{"compound": "WMo₂ReS₈", "space_group": "Pmm2", "system": "uniaxial [010] strain of -2.4%", "method": "GFN1-xTB (tight binding)", "remark": "doubtful: it relaxed to a cell whose proportions differ from the given one's by over 8%", "atomic volume [Å³/atom]": 17.1}
{"compound": "W6RhPt", "space_group": "P4/mmm", "method": "LAK", "N(E) within ~0.2 eV of EF [states/eV per atom]": 0.773}
{"compound": "TiVO₄", "space_group": "Pmn2₁", "system": "biaxially strained by +1.5% in the (001) plane", "method": "DFT (PBE)", "N(E) within ~0.4 eV of EF [states/eV per atom]": 0.352, "spin polarisation in the vicinity of the Fermi level [%]": 96.59, "highest spin magnetic moment among all atomic sites [μB]": 0.985}
{"compound": "Pd", "space_group": "Fm-3m", "method": "DFT (PBE)", "N(E) within ~0.2 eV of EF [states/eV per atom]": 2.250, "mean carrier speed at the Fermi energy [10⁵ m/s]": 2.678, "isotropic shear modulus μ (Hill approximation) [GPa]": 43.28, "E_VRH [GPa]": 119.5, "C11 [GPa]": 195.2, "C12 [GPa]": 153.1, "measured": "shear modulus 46.1 GPa (fcc), Young's modulus 121 GPa (fcc, 293 K, dynamic), C11 234.1 GPa (0 K, low-temperature limit), C12 176 GPa (cubic, single crystal)"}
{"compound": "ZrTiSn2Te8", "space_group": "P2/m", "method": "vdW-DF-cx", "E_f [eV per atom]": -0.44}
{"compound": "ScLuO₃", "space_group": "I4/mcm", "method": "r2SCAN meta-GGA", "theoretical direct band gap [eV]": 0.954}
{"compound": "cubic perovskite sodium metaniobate", "method": "r2SCAN meta-GGA", "atomic volume [Å³/atom]": 12.3, "measured": "volume 12.24 Å³/atom (diffraction)"}
{"compound": "WMo3S8", "system": "sheet, +1.5% uniaxial strain along a shortest lattice vector", "method": "HSE06@PBE", "electron affinity χ [eV]": 3.94}
{"compound": "D03 triiron silicide", "method": "DFT (PBE)", "N(E) within ~0.2 eV of EF [states/eV per atom]": 0.763, "mean carrier speed at the Fermi energy [10⁵ m/s]": 2.626, "spin polarisation in the vicinity of the Fermi level [%]": -10.80, "highest spin magnetic moment among all atomic sites [μB]": 2.525, "measured": "ordered moment 1.35 μB (DO3 ordered, for Fe, polarized neutron diffraction)"}
{"compound": "CsVBr₃", "space_group": "P6₃/mmc", "system": "biaxially strained by +4.5% in the (101̄0) plane", "method": "DFT-LDA", "remark": "not the ground state", "highest spin magnetic moment among all atomic sites [μB]": 2.515, "measured": "unstrained CsVBr3 (CsNiCl3 type, P63/mmc): ordered moment 1.87 μB (for V, neutron diffraction)"}
{"compound": "K2AgSbCl6", "space_group": "Fm-3m", "system": "at 4 GPa", "method": "DFT (PBEsol)", "lowest optical phonon frequency at Γ (imaginary shown as negative) [cm^-1]": -80.30}
{"compound": "Ti2Co2NiSi4", "space_group": "P3m1", "system": "+0.75% biaxial strain in the (11-20) plane", "method": "DFT (PBEsol)", "unit-cell edge length a [angstrom]": 3.758, "c [angstrom]": 10.21, "crystal density [g/cm3]": 5.153, "average nearest-neighbour interatomic distance [angstrom]": 2.336, "distance from nickel to the closest atom in its first coordination shell [angstrom]": 2.327, "largest Ni–ligand distance in the first coordination shell [angstrom]": 2.514}
{"compound": "CoCu", "space_group": "R3̄m", "method": "PW91", "remark": "doubtful: it includes the strain energy of another functional's geometry", "E_f [eV per atom]": 0.16}
{"compound": "SnSi₉", "space_group": "Imm2", "method": "GFN1-xTB (tight binding)", "remark": "without LO-TO splitting", "top zone-centre optical mode [cm^-1]": 473}
{"compound": "vanadium(IV) sulfide", "system": "free-standing 2D crystal, ΔL/L0 = +3% along the in-plane direction orthogonal to a shortest lattice vector, other dimensions clamped", "method": "DFT-LDA", "remark": "doubtful", "strain energy [meV/atom]": 7.543}
{"compound": "Cu3AsSe2S2", "space_group": "Cmm2", "method": "r2SCAN meta-GGA", "crystal density [g/cm3]": 5.142, "average nearest-neighbour interatomic distance [angstrom]": 2.342, "unit-cell edge length a [angstrom]": 7.598, "b [angstrom]": 7.655, "c [angstrom]": 5.415, "average distance from the As site to its 4 nearest neighbors [angstrom]": 2.396}
{"compound": "Sn₃Ge₅", "space_group": "Cm", "method": "BLYP", "remark": "doubtful: it includes the strain energy of another functional's geometry", "E_f [eV per atom]": 0.15}
{"compound": "MgPbBi₂", "space_group": "P4/mmm", "system": "biaxially strained by +1.2% in the (001) plane", "method": "DFT (PBEsol)", "atomic volume [Å³/atom]": 28.6}
{"compound": "Na₂ReSe₄", "space_group": "P6̄2m", "method": "DFT (PBE)", "N(E) within ~0.4 eV of EF [states/eV per atom]": 0.610}
{"compound": "HfTaSi₄", "space_group": "Pmma", "method": "SevenNet-0 (machine-learned potential)", "isotropic shear modulus μ (Hill approximation) [GPa]": 49.76, "E_VRH [GPa]": 135.0}
{"compound": "HfPtS₂Se₂", "space_group": "P3m1", "method": "DFT (PBE)", "theoretical direct band gap [eV]": 1.137}
{"compound": "Zn₂SSe", "space_group": "P3m1", "system": "uniaxial [0001] strain of -1.5%", "method": "DFT-LDA", "theoretical direct band gap [eV]": 1.418}
{"compound": "SiGe", "space_group": "R3m", "system": "biaxially strained by +1% in the (0001) plane", "method": "GFN1-xTB (tight binding)", "remark": "doubtful: the gap is so narrow that the bands may be crossed or inverted", "theoretical Eg [eV]": 0.14, "measured": "Si0.5Ge0.5 (alloy, amorphous): optical gap 1.43 eV (film, hydrogenated a-Si,Ge:H, about 50 at.% Ge, magnetron sputtered, Tauc plot)"}
{"compound": "KNaI₂", "space_group": "R3̄m", "system": "(0001)-plane biaxial strain: +3%, cell clamped out of plane", "method": "DFT (PBEsol)", "lowest optical phonon frequency at Γ (imaginary shown as negative) [cm^-1]": 45.54}